Calculated properties

Formula  Space group  System  Theory  Remark  Result  measured
Sn<sub>2</sub>Mn  I4/mcm, #140  uniaxial strain ∥ [100]: +0.5%  DFT-PBE  -  density of states within about 0.2 eV of the Fermi energy 0.552 states/eV per atom; spin polarization P close to the Fermi level -24.13 %; max. atomic spin moment m<sub>s</sub> 2.364 μB; E(ε) − E(0) 0.155 meV atom⁻¹; σ (uniaxial, tension positive) 0.715 GPa  unstrained Sn2Mn (I4/mcm): ordered moment = 2.33 μB (for Mn, neutron diffraction)
Zn<sub>3</sub>MgCa<sub>2</sub>O<sub>6</sub>  R3, #146  -  DFT-PBE  -  mean atomic volume 13.9 Å³ per atom  -
Zr<sub>2</sub>Hf<sub>2</sub>CN<sub>2</sub>  R3m, #160  under biaxial strain of -0.75% in the (0001) plane  DFT-PBE  -  density of states within about 0.2 eV of the Fermi energy 0.432 states/eV per atom; E(ε) − E(0) 1.824 meV atom⁻¹; average of the two in-plane principal stresses (tension taken as positive) -3.093 GPa  -
Mo<sub>2</sub>WNbSe<sub>8</sub>  P-6m2, #187  -  RPBE  -  density of states within about 0.4 eV of the Fermi energy 0.220 states/eV per atom  -
VInCd<sub>2</sub>O<sub>6</sub>  C2/m, #12  -  DFT-PBEsol  -  Voigt–Reuss–Hill shear modulus 64.51 GPa; VRH Young's modulus 172.8 GPa; Hill-averaged Poisson ratio 0.339; longitudinal sound velocity v<sub>l</sub> (polycrystalline) 6.176 km s⁻¹; aggregate shear-wave velocity V<sub>S</sub> 3.048 km s⁻¹  -
C<sub>3</sub>Si<sub>5</sub>  P3m1, #156  -  DFT-PBE  -  mean atomic volume 11.8 Å³ per atom  -
Ag<sub>2</sub>AsO<sub>3</sub>F  C2/c, #15  uniaxial strain ∥ [100]: -1.5%  SevenNet-0 (machine-learned potential)  -  mean atomic volume 15.2 Å³ per atom  -
Pd2CuIn  P3m1  -  PET-MAD-S 1.6 (machine-learned potential)  without LO-TO splitting  highest Γ-point phonon frequency 236 cm-1  -
Heusler SnCo<sub>2</sub>Ti  -  -  DFT-PBE  -  Fermi velocity averaged over the Fermi surface 3.305 10⁵ m/s; max. atomic spin moment m<sub>s</sub> 1.053 μB  ordered moment = 1.03 μB (for Co, Moment per Co)
PbCsBrCl<sub>2</sub> perovskite  P4/mmm, #123  -  DFT-PBE  -  formation energy from the elements -1.51 eV per atom  -
L10 PdFe  -  FM  WC  -  density of states within about 0.4 eV of the Fermi energy 0.731 states/eV per atom; spin polarization P close to the Fermi level -57.34 %; max. atomic spin moment m<sub>s</sub> 2.920 μB  PdFe (P4/mmm): ordered moment = 3.01 μB (for Fe, extrapolated from room temperature to 0 K, by neutron diffraction)
Mo2SSe3  P-3m1  -  r2SCAN+D3(BJ)  -  mean atomic volume 19.8 Å³ per atom  -
Ba2OBr2  Ibam  -  MACE-MPA-0 (machine-learned potential)  -  formation energy from the elements -2.56 eV per atom  -
Ga<sub>8</sub>Ru<sub>4</sub>Gd  I4/mmm, #139  under biaxial strain of +1.5% in the (001) plane  PET-OMat-S (machine-learned potential)  -  E(ε) − E(0) 4.179 meV atom⁻¹; average of the two in-plane principal stresses (tension taken as positive) 2.719 GPa  -
LiCuS  P63/mmc  +3% biaxial strain in the (0001) plane  PBE+D3  -  mean atomic volume 14.8 Å³ per atom  -
ZnFe<sub>5</sub>O<sub>8</sub>  Cm, #8  -  PBE+U  -  a 10.43 Å; cell parameter along the b axis 6.064 Å; unit cell dimension c 6.044 Å; ∠(a, c) of the conventional cell 125.4 degrees  -
CdPbF<sub>4</sub>  P4/mmm, #123  uniaxial strain ∥ [110]: +1.5%  DFT-PBE  -  electron effective mass m* 0.50 mₑ  -
ScLaSi<sub>2</sub>O<sub>7</sub>  C2, #5  under biaxial strain of +1.6% in the (010) plane  DFT-r2SCAN  -  a 7.053 Å; cell parameter along the b axis 8.661 Å; unit cell dimension c 4.750 Å; theoretical density 4.095 g/cm3; average nearest-neighbour interatomic distance 1.742 Å; minimum distance from O to its nearest neighbors 1.620 Å  -
SnSiGe<sub>2</sub>  P3m1, #156  -  DFT-PBEsol  -  density of states within about 0.2 eV of the Fermi energy 0.070 states/eV per atom  -
Sb<sub>2</sub>SeTe<sub>2</sub>  -  nanosheet, both in-plane lattice constants changed by +2.4%  HSE06@PBE  -  calculated lowest direct band-gap energy E<sub>dir</sub> 1.148 eV  -
LiNbCl6  R-3  -0.8% uniaxial strain along [0001]  DFT-PBEsol  -  calculated lowest direct band-gap energy E<sub>dir</sub> 2.130 eV  -
NiLi<sub>2</sub>Cl<sub>4</sub>  Cmmm, #65  -  DFT-PBE  -  magnetic moment per atom 0.29 μB per atom  -
Al2SiGeO7  Cm  -  mBJ  -  electron effective mass m* 0.54 mₑ  -
Sr2HfSnO6  P4/m  -  DFT-PBEsol  doubtful  electron effective mass m* 0.46 mₑ  -
Nb2WVS8  P3m1  -  DFT (LDA)  doubtful: it includes the strain energy of another functional's geometry  formation energy from the elements -1.12 eV per atom  -
InCrO3  Pna21  -  HSE03  -  calculated bandgap 2.67 eV  -
CaMgPI  R3m  on the lattice of CaMgPBr  PBE0@PBE  -  calculated bandgap 3.36 eV  -
K<sub>3</sub>RbO<sub>2</sub>  No. 224  at 4 GPa  revTPSS  -  calculated bandgap 2.14 eV  -
VTi<sub>3</sub>O<sub>8</sub>  C2/m, #12  under biaxial strain of -0.75% in the (100) plane  DFT-PBEsol  -  magnetic moment per atom 0.08 μB per atom  -
Ge<sub>2</sub>ZrTiO<sub>6</sub>  I4mm, #107  -  PBEsol+U  -  hole eff. mass (directional harmonic avg.) 0.722 mₑ  -
Ga5AlN6  Cm  -  PET-MAD-S 1.6 (machine-learned potential)  -  formation energy from the elements -0.84 eV per atom  -
SnO<sub>2</sub>  P4<sub>2</sub>/nmc, #137  -  DFT-PBEsol  -  wavenumber of the lowest-lying optical phonon at the Brillouin zone centre (negative if imaginary) -30.46 cm-1  -